First-principles data

compound & space group & case & lab value & functional & remark & result \\
\hline
LiZr₃N₄ & I4/mmm & - & - & r²SCAN & - & r2SCAN square-wire resistivity ρ (w = 8 nm, T = 300 K) 34.5 uOhm cm \\
Ba3Bi4O12 & Im-3m & - & - & r²SCAN+rVV10 & - & density 7.71 g/cm³; energy relative to the most stable decomposition products 21 meV per atom; crystal binding energy relative to isolated atoms 4.50 eV per atom; D(E_F) 0.08 per eV per atom \\
CaNd3Te4 & Cmmm & (100) surface & - & r²SCAN & - & surface energy 0.43 J m-2 \\
MgSn2O5 & Cmcm & - & - & HSE & - & magnetic moment per atom 0.00 Bohr magnetons per atom \\
VMoTe2Cl2 & P3m1 & temperature: 300, grain: 50 & - & Boltzmann equation in r²SCAN+rVV10 & - & ⟨Γ/ω⟩ (phonon BTE, r2SCAN, 300 K) 0.55 %; fractional contribution of intermode tunnelling to κ_ph at T = 300 K from the phonon Boltzmann equation in r2SCAN 0.30 % \\
CaMgMn₂O₄ & Pmn2₁ & - & - & HSEsol & - & calculated smallest direct band-gap energy E_g,dir 3.01 eV; density 3.70 g/cm³; energy relative to the most stable decomposition products 77 meV per atom \\
pyrite CoS₂ & - & double counting: fixed, bands: r2scan, kelvin: 600, wavelength: 5000 & - & r²SCAN+DMFT at 600 K with no U on the anions and a fixed double counting, paramagnetic, from the conductivity under 0.5 eV & - & DMFT plasma frequency from the optical conductivity below 0.5 eV 3.14 eV \\
CaCu2SnGeTe4 & P1 & (001) surface & - & r²SCAN+rVV10 & - & surface energy 0.45 J m-2 \\
Na3Li3Ge2 & P63/mcm & - & - & r²SCAN, from the optical spectrum & - & plasma frequency of the Drude term 4.28 eV \\
ordered Cd₀.₅Zn₀.₅Sb₀.₅As₀.₅ & P2₁/c & - & - & HSE & - & calculated band gap 0.59 eV \\
Ca₃SiO₄I₂ & P1̄ & - & - & HSE & - & calculated smallest direct band-gap energy E_g,dir 4.77 eV; calculated band gap including spin-orbit coupling 4.62 eV \\
ordered inverse spinel MgGa₂O₄ & P4₁22 & - & - & DD-RSH-CAM with spin-orbit coupling & - & calculated difference between the lowest direct and fundamental band gaps (E_dir − E_g) in DD-RSH-CAM 0.12 eV \\
TlF-I & - & - & - & HSE & - & average in-plane hole effective mass (HSE06) 1.48 mₑ \\
Zr₃Si₂ & P4/mbm & - & density 5.88 g/cm³ (U3Si2 type) & GGA-PBEsol & - & density 6.02 g/cm³; energy relative to the most stable decomposition products -32 meV per atom; D(E_F) 0.81 per eV per atom \\
Cu₂WO₄ & I4₁/a & - & Cu2WO4 (P1): volume 12.58 Å³/atom (diffraction) & r²SCAN & - & V/N 20.8 A^3/atom \\
Zr4Mo4Ge3C5 & P-3m1 & - & - & anisotropic Eliashberg theory in r²SCAN & - & anisotropic Migdal–Eliashberg critical temperature T_c calculated with r²SCAN 7.6 K \\
CuO & Cccm & temperature: 300 & CuO (C2/c): thermal conductivity 17.7 W/(m K) (ceramic, 310.9 K) & Boltzmann equation in PET-MAD, on a structure that the potential relaxed and DFT didn't & - & isotropic average of the lattice thermal conductivity κ_l at 300 K from MLP-based BTE calculations 32.28 W m-1 K-1; phonon thermal conductivity in the direction of highest conductivity at 300 K from Boltzmann transport calculations with an ML potential 37.13 W m-1 K-1; lattice thermal conductivity along the least conductive direction at 300 K (BTE, machine-learned potential) 25.84 W m-1 K-1; ratio of maximum to minimum directional lattice thermal conductivity at 300 K from the Boltzmann transport equation with a machine learning interatomic potential 1.44; κ_L,avg (300 K, isotopically pure, BTE, MLIP) 32.89 W m-1 K-1; avg. phonon linewidth/frequency (300 K, BTE, ML potential) 1.31 % \\
AgHg₂GaS₄ & I4̄2m & - & - & HSE & - & calculated band gap 1.19 eV \\
BeH₂ & I4̄2d & temperature: 300 & - & r²SCAN & - & lattice thermal conductivity along the c axis at 300 K (BTE, r2SCAN) 20.89 W m-1 K-1 \\
vasilite (Pd₁₆S₇) & - & (211) surface plane & - & r²SCAN & - & surface energy 1.07 J m-2 \\
Al(SeO₄)F & C2/c & - & - & HSE & - & V/N 12.1 A^3/atom \\
Cs₄AgNi₂AuO₈ & Cm & temperature: 300 & - & Boltzmann equation in the hybrid HSE06 & without scattering by spins & κ_l,avg (HSE06, T = 300 K) 1.88 W m-1 K-1; phonon thermal conductivity κ_ph in the direction where it is lowest, from the Boltzmann equation with HSE06 at 300 K 0.54 W m-1 K-1; max-to-min anisotropy ratio of the phonon thermal conductivity at 300 K from HSE06 BTE calculations 7.95 \\
chalcopyrite BeGeN₂ & - & temperature: 300 & - & r²SCAN & - & lattice thermal conductivity along the c axis at 300 K (BTE, r2SCAN) 88.31 W m-1 K-1 \\
CuPt₂TiO₇ & P2/m & - & - & r²SCAN+U & - & V/N 10.9 A^3/atom \\